Calculated properties

PBE+D3(BJ) predicts that 3C-SiC (space group F-43m) has an average volume per atom of 10.2 Å³/atom. Experimentally, it has a volume of 10.35 Å³/atom (diffraction).
GGA-PBE gives rutile ZnF2 (space group P42/mnm) a computed band gap of 3.51 eV. Experiment gives it a band gap of 7.0 eV.
r²SCAN predicts that hcp Mg (space group P63/mmc) has a K0 of 40 GPa. When Mg (P63/mmc) is measured, the bulk modulus is 36 GPa (polycrystal, 293 K).
GGA-PBEsol gives W2GeSi (space group P-6m2) a softest optical mode frequency at q = 0 (negative if unstable) of 145.2 cm-1, a ρph(300 K) in the ab plane of 20.53 uOhm cm, a phonon-limited resistivity along the c axis at 300 K of 8.711 uOhm cm, an electron-phonon coupling constant λ of 0.194 and an average distance an electron travels between collisions at 300 K of 14.90 nm.
r²SCAN predicts that Hf2Si (space group I4/mcm) has a ρph(300 K) in the ab plane of 34.61 uOhm cm, a phonon-limited resistivity along the c axis at 300 K of 14.14 uOhm cm, an electron-phonon coupling constant λ of 0.254 and an average distance an electron travels between collisions at 300 K of 10.26 nm.
PET-OMAD-S (machine-learned potential) predicts that OsO2 (space group P42/mnm) has a K0 of 289 GPa.
GGA-PBEsol predicts that ordered In0.5Ga0.5P (space group P3m1) (+1.2% uniaxial deformation along [0001]) has a ⟨ε⊥⟩ of -0.271 %.
GGA-PBEsol predicts that KYS2 (space group R-3m) has an average volume per atom of 25.1 Å³/atom. As measured, it has a volume of 25.54 Å³/atom (293 K, diffraction).
r²SCAN predicts that TaSbS2 (space group P-6m2) has a formation enthalpy of -0.85 eV atom⁻¹.
GGA-PBEsol gives matlockite-type BaFCl (space group P4/nmm) an average volume per atom of 22.8 Å³/atom. Measurements on it find a volume of 23.56 Å³/atom (diffraction).
LDA predicts that CsCl-type LiHg (space group Pm-3m) has a formation enthalpy of -0.47 eV atom⁻¹. In the lab, it shows a formation enthalpy of -88 kJ/mol.
GGA-PBEsol gives hcp Pb (space group P63/mmc) an elastic constant C13 of 33.89 GPa, an elastic constant C33 of 61.06 GPa, an elastic constant C44 of 7.52 GPa, an isotropic Poisson ratio (VRH) of 0.389, a polycrystalline P-wave velocity of 2.317 km/s and a S-wave velocity of the polycrystalline material of 0.990 km/s. When Pb (Fm-3m) is measured, the Poisson's ratio is 0.44 (polycrystal, 295 K), the longitudinal speed of sound is 1960 m/s (298 K, rolled) and the transverse speed of sound is 0.7 km/s (rolled).
r²SCAN predicts that rock-salt HfN (space group Fm-3m) (biaxially strained by +2.4% in the (110) plane, cell otherwise fixed) has a DOS near EF (about ±0.2 eV) of 0.313 states/eV per atom, a ⟨vF⟩ of 10.57 10⁵ m/s, a directionally averaged bare plasma frequency of 8.952 eV, a ⟨ρλ⟩ (orientational average) of 6.862 10⁻¹⁶ Ω m², a strain-induced change in total energy of 26.13 meV atom⁻¹ and an avg. in-plane stress (+ = tension) of 14.17 GPa. Experimentally, HfN (Fm-3m) has a plasma energy of 8.09 eV (film, 295 K, Drude-Lorentz fit to published optical spectra).
PET-OMAD-S (machine-learned potential) predicts that ordered In0.75Ga0.25As (space group P-4m2) has an average volume per atom of 26.8 Å³/atom.
PET-OMAD-S (machine-learned potential) gives LiNO3 (space group R-3c) (+0.8% (0001) biaxial strain) a strain-induced change in total energy of 0.478 meV atom⁻¹ and an avg. in-plane stress (+ = tension) of 0.982 GPa.
PET-OMat-S (machine-learned potential) predicts that IrRhAg2 (space group P3m1) has an average volume per atom of 15.8 Å³/atom.
PET-OMAD-S (machine-learned potential) predicts that tetragonal LiBO2 (-0.75% (001) biaxial strain) has a strain-induced change in total energy of 0.581 meV atom⁻¹ and an avg. in-plane stress (+ = tension) of -1.726 GPa.
WC gives L12 ZrAl3 a DOS near EF (about ±0.2 eV) of 0.440 states/eV per atom and a ⟨vF⟩ of 7.490 10⁵ m/s.
PET-OMat-S (machine-learned potential) gives AlBNAs (space group R3m) (-1% (0001) biaxial strain) a strain-induced change in total energy of 2.914 meV atom⁻¹ and an avg. in-plane stress (+ = tension) of -3.745 GPa.
r²SCAN predicts that TaVWC2 (space group R3m) has a softest optical mode frequency at q = 0 (negative if unstable) of 96.52 cm-1.
PBEsol on HSE06 bands with spin–orbit coupling predicts that zinc-blende InP (space group F-43m) has a one-third of the trace of the electron mobility tensor at 300 K of 3726 cm² V⁻¹ s⁻¹, a longitudinal electron mobility (parallel to stress, 300 K) of 3726 cm² V⁻¹ s⁻¹, a mean transverse electron mobility (⊥ to the loading axis, 300 K) of 3726 cm² V⁻¹ s⁻¹, a direction-averaged hole drift mobility at 300 K of 168.3 cm² V⁻¹ s⁻¹, a hole mobility along the stress direction at 300 K of 168.3 cm² V⁻¹ s⁻¹ and an average hole mobility perpendicular to the stress at 300 K of 168.3 cm² V⁻¹ s⁻¹. Experimentally, InP (F-43m) has an electron mobility of 5400 cm²/(V s) (300 K, handbook's upper value for pure samples) and a hole mobility of 150 cm²/(V s) (low-field).
GGA-PBEsol gives MgZnSe2 (space group R-3m) (-1.2% uniaxial strain along [0001]) a computed Eg (direct) of 0.586 eV.
GGA-PBEsol gives ordered CuBr0.75Cl0.25 (space group P-43m) an average volume per atom of 21.0 Å³/atom.
GGA-PBE gives fcc Pt a DOS near EF (about ±0.2 eV) of 1.909 states/eV per atom, a ⟨vF⟩ of 3.996 10⁵ m/s, a directionally averaged bare plasma frequency of 8.433 eV and a ⟨ρλ⟩ (orientational average) of 3.595 10⁻¹⁶ Ω m². When it is measured, the plasma energy is 5.1 eV.
MEAM (force field) gives cubic diamond (C) (+0.8% uniaxial deformation along [001]) (remark: without LO-TO splitting) a maximum zone-center phonon frequency (no LO-TO splitting) of 744 cm-1. Experimentally, unstrained C (diamond, Fd-3m) has a highest zone-centre phonon of 1332 cm⁻¹ (single crystal, T2g, Raman).
GW (G0W0 from PBE) gives ordered Ge0.25Si0.75 (space group P-4m2) ([110]–[001] shear strain: +1.5%) a computed Eg (direct) of 1.083 eV.
GGA-PBEsol gives CsCl-type TaMo (superlattice with 1/1 periodicity) (remark: doubtful) an electron-phonon coupling constant λ of 0.256.
HSE06@PBE predicts that GeSi2 (space group P3m1) has a computed band gap of 1.09 eV.
GGA-PBEsol gives zinc-blende CdTe (space group F-43m) a computed Eg (direct) of 0.644 eV. As measured, CdTe (F-43m) has a band gap of 1.5 eV (zinc blende).
MACE-MPA-0 (machine-learned potential) gives AlB2-type VB2 (space group P6/mmm) (+2.25% shear strain between [0001] and [11-20]) a strain-induced change in total energy of 3.177 meV atom⁻¹ and a shear stress τ of 5.779 GPa.
PET-OMAD-S (machine-learned potential) gives C49 TiSi2 a Debye temperature derived from elastic moduli of 669.4 K. Experiment gives TiSi2 (Fddd) a Debye temperature of 727 K (single crystal, from elastic constants, Hill average of Nakamura's measured single-crystal elastic constants).
HSE predicts that antiperovskite Ca3NSb has a computed Eg (direct) of 1.107 eV.